Simulation summary

Nb (Im-3m), -2% uniaxial strain along [001]; WC; computed band gap: 0.0 eV [lab value: unstrained Nb (Im-3m): band gap = 0 eV (a metal, no gap)]
PtPdSb4 (Fd-3m); PBEsol+DMFT; maximum dynamically screened moment of a d shell in the paramagnetic state: 0.009 μ_B; maximum equal-time d-shell moment: 0.733 μ_B; quasiparticle mass enhancement 1/Z: 1.006
tetragonal BeCN₂ (I4̄2d), biaxially strained by +1.5% in the (001) plane; DFT (PBEsol); computed band gap: 4.4 eV
orthorhombic ZnBa₂S₃ (Pnma); hybrid DFT (HSE06); volume: 27 Å^3/atom [lab value: volume = 26.74 Å³/atom (diffraction)]
FeMn (Pm-3m); DFT (r2SCAN); formation energy from the elements: 0.2 eV per atom
monoclinic V₃CuO₈ (C2/m), biaxially strained by -1% in the (010) plane; PBEsol+DMFT; computed band gap: 0.0 eV
monoclinic S (sulfur) (C2/c), at a pressure of 6 GPa; r2SCAN+D3(BJ) (remark: doubtful); harmonic mean of the directional hole effective masses: 1.270 m_0
rhombohedral Al₇As₃Bi₄ (R3m); SevenNet-l3i5 (machine-learned potential); VRH shear modulus G: 15.84 GPa; E_Hill: 42.58 GPa; elastic stiffness constant C11: 62.39 GPa; elastic stiffness constant C12: 31.82 GPa; elastic stiffness constant C13: 35.12 GPa; elastic stiffness constant C33: 87.04 GPa
MgLa2HfO6 (R3); hybrid DFT (HSE06); threshold energy for strong absorption (10 per micrometer): 6.739 eV; reflectivity at 589 nm: 12.35 %; index of refraction at 589 nm: 2.084; optical extinction coefficient at a wavelength of 589 nm: 0.000; index of refraction at 193 nm: 2.754; optical extinction coefficient at a wavelength of 193 nm: 0.005
rhombohedral MnK₂GeF₆ (R3̄); WC; largest atomic spin magnetic moment: 4.555 μ_B
ScAuGa (P-6m2); DFT (PBEsol); volume: 18 Å^3/atom
TiVS2Se2 (P-3m1), on the lattice of HfVS2Se2; rMS-RPBEl; magnetic moment per atom: 0.2 μ_B/atom
tetragonal As₂O₂Se (I4/mmm); MACE-MPA-0 (machine-learned potential); volume: 15 Å^3/atom
tetragonal NiPt₂Nb (I4/mmm); hybrid DFT (HSE06); density of states N(E) averaged over approximately EF ± 0.2 eV: 0.332 states/eV per atom; Fermi velocity averaged over the Fermi surface: 6.344 10⁵ m/s; VRH shear modulus G: 119.6 GPa; E_Hill: 312.6 GPa; elastic stiffness constant C11: 368.5 GPa; elastic stiffness constant C12: 225.2 GPa
monoclinic Sn₂Cd₂AsSb₃ (C2), biaxially strained by -2.25% in the (100) plane; hybrid DFT (HSE06); computed band gap: 0.2 eV
GaIn5As3Sb3 (Pmm2), +2.4% uniaxial strain along [100]; hybrid DFT (HSE06); computed lowest direct bandgap: 0.236 eV
BaSrCo2O6 (P4/mmm), started as P4/m; DFT (r2SCAN); magnetic moment per atom: 0.6 μ_B/atom
orthorhombic Ag₃AsS₄ (silver thioarsenate) (Pmn2₁); hybrid DFT (HSE06); cell length a: 7.910 Å; lattice parameter b: 6.990 Å; c: 6.654 Å; mass density: 4.755 g/cm3; mean nearest-neighbour distance: 2.319 Å; smallest first-neighbour distance of arsenic: 2.175 Å [lab value: a = 7.801, b = 6.973, c = 6.567 Å (diffraction, on the paper's own axes)]
rhombohedral AlLuB₂O₆ (R3̄); DFT (r2SCAN) (remark: doubtful); harmonic mean of the directional hole effective masses: 2.280 m_0
rhombohedral CuPtBa₂ (R3m); hybrid DFT (HSE06); density of states N(E) averaged over approximately EF ± 0.2 eV: 0.729 states/eV per atom; Fermi velocity averaged over the Fermi surface: 3.955 10⁵ m/s
hexagonal CrN (chromium nitride) (P6₃/mmc), -1% strain applied along the [11̄00] axis; DFT (LDA); computed band gap: 0.0 eV
tetragonal Cs₂SCl₄Br₂ (I4/mmm); DFT (PBEsol); volume: 30 Å^3/atom
monoclinic HfS₂Br₂ (C2/m), biaxially strained by +3% in the (001) plane; rev-vdW-DF2; avg. in-plane stress (+ = tension): 2.425 GPa
PbHgS2 (P4/mmm); DFT (r2SCAN); mass density: 7.918 g/cm3; mean nearest-neighbour distance: 2.768 Å; cell length a: 3.938 Å; c: 12.77 Å; average distance from the S site to its 10 nearest neighbors: 3.241 Å
monoclinic Cs₆H₄ClF (C2/m); PET-MAD-S 1.6 (machine-learned potential); volume: 33 Å^3/atom
orthorhombic In₆N₃P₂As (Pmm2); r2SCAN+D4; density of states N(E) averaged over approximately EF ± 0.4 eV: 0.168 states/eV per atom
rhombohedral Cu₃Se₂ (R32), at a pressure of 16 GPa; hybrid DFT (HSE06); density of states N(E) averaged over approximately EF ± 0.2 eV: 0.422 states/eV per atom
orthorhombic CO₂ (carbon dioxide) (Pbcn), biaxially strained by -0.75% in the (100) plane; r2SCAN+D3(BJ) (remark: without LO-TO splitting); top zone-centre optical mode: 2404 cm^-1 [lab value: CO2 (alpha-CO2 (cubic), Pa-3): highest zone-centre phonon = 2344 cm⁻¹ (film, 65 K, infrared transmission spectroscopy)]
hexagonal Fe₆PtCo (P6̄m2); PET-OMat-S (machine-learned potential) (remark: not the ground state); frequency of the lowest Γ-point optical mode (negative values denote imaginary frequencies): 101.1 cm^-1
rhombohedral Cr₂MnSiSe₆ (R3); MS-PBEl; magnetic moment per atom: 1.1 μ_B/atom
hexagonal ScP (scandium phosphide) (P6̄m2), +3% strain applied along the [112̄0] axis; rSCAN; density of states N(E) averaged over approximately EF ± 0.2 eV: 0.123 states/eV per atom
triclinic TiHfMg₂N₄ (P1̄), P1̄-ordered; DFT (r2SCAN) (remark: doubtful: the cells may differ in a second way, such as a distortion that only some of them made, so their differences needn't come from the stated change); electron effective mass: 0.45 m_0